[r2SCAN+rVV10] Bi2AsS (R-3m): V/N = 25.8 Å³/atom
[r2SCAN meta-GGA] MgIrAuZn (Pmmm): V/N = 15.0 Å³/atom
[r2SCAN meta-GGA] ordered Mg1.5Zn0.5Cu (P4/mmm): V/N = 15.9 Å³/atom
[r2SCAN meta-GGA] Y2ScZr (P4mm): V/N = 28.3 Å³/atom
[r2SCAN+rVV10] Cs2CoVS4 (Fddd): V/N = 28.5 Å³/atom
[r2SCAN meta-GGA] CsRbPaO4 (I4mm): V/N = 20.6 Å³/atom
[r2SCAN+U] CaCrO(AsO4) (P212121): V/N = 12.0 Å³/atom
[r2SCAN+U+rVV10] TlHg2MnCl8 (P-1): V/N = 25.4 Å³/atom
[r2SCAN meta-GGA] YCu4In6 (I-42m): V/N = 20.0 Å³/atom
[r2SCAN+rVV10] NH4(HF)4F (I41/a): V/N = 9.1 Å³/atom [experiment: volume 9.95 Å³/atom (diffraction)]
[r2SCAN meta-GGA] Zr2V2Co15 (R-3m): V/N = 12.2 Å³/atom
[r2SCAN meta-GGA] half-Heusler VRuSb: V/N = 18.1 Å³/atom